DFT results

[HSE12s] Pb1 Se2 Sr4 Te3 (Cm, #8) (remark: doubtful: it includes the strain energy of another functional's geometry): mixing energy relative to Sr₄PbSe₅ and Sr₄PbTe₅ in the I4/m structure = 18.29 meV per atom
[HSE06 hybrid DFT] Ag2CaSnS4 (I-42m): formation energy per atom = -0.78 eV/atom
[DFT-LDA] C4 K3 N4 Na1 (Fmm2, #42) (remark: doubtful): orientationally averaged effective hole mass (harmonic average) = 3.572 m_e
[DFT-LDA] CdGa₂O₄ (cadmium gallate) (P4̄2m, #111): theoretical band gap = 1.50 eV; vs expt.: CdGa2O4 (Fd-3m): band gap 3.5 eV (powder, diffuse reflectance)